{"compound": "CdGaPSe", "space_group": "R3m, no. 160", "method": "DFT (PBEsol)", "volume [Å³ per atom]": 23.6}
{"compound": "Ge2STe", "space_group": "I-42d, no. 122", "method": "r2SCAN+SOC", "volume [Å³ per atom]": 25.9}
{"compound": "BRh2RuZr", "space_group": "P4/mmm, no. 123", "method": "DFT (r2SCAN)", "volume [Å³ per atom]": 13.8}
{"compound": "MnNiO2", "space_group": "Cmmm, no. 65", "method": "SevenNet-0 (machine-learned potential)", "volume [Å³ per atom]": 10.5}
{"compound": "AlGa2InP4", "space_group": "P3m1, no. 156", "method": "PET-MAD-S 1.6 (machine-learned potential)", "volume [Å³ per atom]": 21.6}
{"compound": "BBe2F2O3Rb", "space_group": "R32, no. 155", "method": "DFT (PBEsol)", "volume [Å³ per atom]": 12.6, "measured": "volume 12.53 Å³/atom (293 K, diffraction)"}
{"compound": "HfS6Sn2", "space_group": "R-3, no. 148", "method": "optB86b-vdW", "volume [Å³ per atom]": 23.0}
{"compound": "N2ORu4Sn", "space_group": "P-6m2, no. 187", "method": "DFT (r2SCAN)", "volume [Å³ per atom]": 12.0}
{"compound": "AlIrTiZn", "space_group": "F-43m, no. 216", "method": "vdW-DF-cx", "volume [Å³ per atom]": 14.2}
{"compound": "SrMgPt2Al", "space_group": "I-4m2", "method": "hybrid DFT (HSE06)", "volume [Å³ per atom]": 20.7}
{"compound": "Al6N3PAs2", "space_group": "P31m", "method": "DFT (PBEsol)", "volume [Å³ per atom]": 15.6}
{"compound": "N4WZn3", "space_group": "I-42m, no. 121", "method": "HISS", "volume [Å³ per atom]": 12.1}